Simulation summary

Calculations on LiSrCuF6 (P312) with mBEEF (remark: doubtful) yield a hole mass (harmonic mean over directions) of 5.513 m_e.

With r²SCAN, we obtain for Ir2In2B (#71) a volume of 15.9 Å³ per atom.

Calculations on BaZnAgGe2 (#119) with DFT-LDA yield a density of states within about 0.2 eV of the Fermi level of 0.305 states/eV per atom.

Calculations on Al4PAs2Sb (#82) with GGA-PBEsol (remark: doubtful) yield a static permittivity of 12.0.

Calculations on Cu2NbAs2 (#164) with HSE yield a theoretical band gap of 0.00 eV.

With DFT-LDA, we obtain for rocksalt CaO (ε_biax = +0.8% in the (111) plane) (remark: without LO-TO splitting) a top optical phonon of 284 cm⁻¹. Measurements on unstrained CaO (Fm-3m) find a highest zone-centre phonon of 311 cm⁻¹.

Calculations on V2W2CN3 (#25) with HSE yield an energy of formation of -0.55 eV per atom.

With r²SCAN+SOC, we obtain for SrAu (#166) a density of states within about 0.2 eV of the Fermi level of 0.515 states/eV per atom and a mean Fermi velocity of 5.843 10⁵ m/s.

Calculations on HfAgGe (#187) with HSE yield a theoretical band gap of 0.00 eV.

With rMS-RPBEl, we obtain for ZnCd2HgSe4 (#25) (remark: doubtful) a hole mass (harmonic mean over directions) of 0.139 m_e.

With HSEsol, we obtain for Cs2KAgF6 (Fm-3m) (remark: doubtful: the cells may be in different spin or electronic states, so their differences needn't come from the stated change; without LO-TO splitting) a top optical phonon of 495 cm⁻¹.

With GGA-PBEsol, we obtain for CdZn2In2O6 (#160) (ε_biax = -3% in the (11-20) plane) a mean in-plane stress, positive in tension of -4.646 GPa.

With PET-MAD-S 1.6 (machine-learned potential), we obtain for Pd3In (#59) a lowest optical phonon at the zone centre (negative if imaginary) of 53.95 cm⁻¹.

Calculations on Sc9Ni2Pd (#71) with optB88-vdW yield a density of states within about 0.4 eV of the Fermi level of 1.061 states/eV per atom.

With DFT-LDA, we obtain for alpha-GeSe (+0.5% [010] uniaxial strain) a lowest optical phonon at the zone centre (negative if imaginary) of 30.36 cm⁻¹.

Calculations on KNdTe2 (#166) with PBEsol+U yield a net moment of 0.75 μB per atom.